formula & space group & system & theory & remark & electron affinity χ [eV] & observed \\
\hline
Mg$_2$HgZn$_2$Te$_5$ & No. 160 & (11-20)-oriented surface, 4.5 Å film & DFT-PBE & - & 3.42 & - \\
titanium orthosilicate & No. 65 & (100)-oriented surface, 9.4 Å film & DFT-PBE & - & 6.75 & - \\
CuBiOTe & P4/nmm & (100) surface, 4.0 Å film & DFT-r2SCAN & - & 3.64 & - \\
gallia & - & slab model of the (100) surface, about 12 Å thick & DFT-PBE & - & 4.72 & - \\
vacancy-ordered double perovskite cesium hexachlorostannate(IV) & No. 225 & (111)-oriented surface, 11.9 Å film & HSE06@PBE & - & 3.69 & - \\
GaAl2As3 & P3m1 & (11-20) surface, 10.0 Å film & DFT-PBEsol & - & 4.54 & - \\
Ga$_3$Te$_2$Se & No. 12 & isolated sheet, 2 layers & HSE06@PBE & - & 3.50 & - \\
gallium(III) antimonide & - & (110)-oriented surface, 10.8 Å film & PBEsol+D3(BJ) & - & 3.95 & electron affinity = 4.06 eV (single crystal, (110) face, photoelectric threshold minus gap) \\
zinc(II) oxide & - & (10-10)-oriented surface, 8.4 Å film & HSE06@PBE & - & 4.66 & electron affinity = 4.6 eV (single crystal, (10-10) face, sputtered and annealed, extrapolated to time zero after annealing, ARUPS) \\
In$_2$PBr & No. 31 & (100)-oriented surface, 8.3 Å film & DFT-r2SCAN & - & 4.41 & - \\
ordered Mg$_{0.5}$Cd$_{0.5}$ClBr & Cm & ultrathin sheet, 2-layer stack & PBE+D3(BJ) & doubtful & 3.73 & - \\
hexagonal yttrium(III) oxide & No. 164 & (11-20)-oriented surface, 7.3 Å film & DFT-PBEsol & - & 1.57 & Y2O3 (Ia-3): electron affinity = 1.84 eV \\
bismuth trisulfide & No. 166 & isolated sheet, 2 layers & PBE+D3(BJ) & - & 5.31 & - \\
Ba2PCl & R-3m & (11-20) surface, 9.2 Å film & DFT-PBEsol & - & 1.82 & - \\
Bi$_2$Sb$_2$SeTe$_5$ & No. 6 & isolated sheet, 2 layers & PBE+D3(BJ) & doubtful & 4.63 & - \\
zinc-blende mercuric selenide & - & (110)-oriented surface, 10.9 Å film & r2SCAN+D3(BJ) & - & 4.90 & - \\
Sb$_3$GaSe$_4$Te$_2$ & No. 8 & isolated sheet, 1 layer & r2SCAN+D3(BJ) & doubtful & 4.54 & - \\
SnSSe & - & sheet & DFT-PBE & doubtful & 5.12 & - \\
Sn2GeSi & P3m1 & (11-20) surface, 4.3 Å film, hydrogen-capped & DFT-PBE & - & 3.15 & - \\
SnPbSSe & - & sheet & DFT (LDA) & - & 3.33 & - \\
MgCdSTe & No. 156 & (11-20)-oriented surface, 8.6 Å film & PBEsol+D3(BJ) & - & 4.00 & - \\
SiGe$_2$N$_4$ & No. 11 & (010)-oriented surface, 7.6 Å film & WC & - & 4.94 & - \\
zinc-blende ZnS & F-43m & (110) surface, 9.5 Å film & HSE06@PBE & - & 3.24 & electron affinity = 3.8 eV ((110) face, photoemission ionisation energy minus band gap) \\
3R-molybdenum(IV) sulfide & - & isolated sheet, 3 layers & HSE06@PBE & doubtful & 3.98 & MoS2 (P63/mmc): electron affinity = 4 eV \\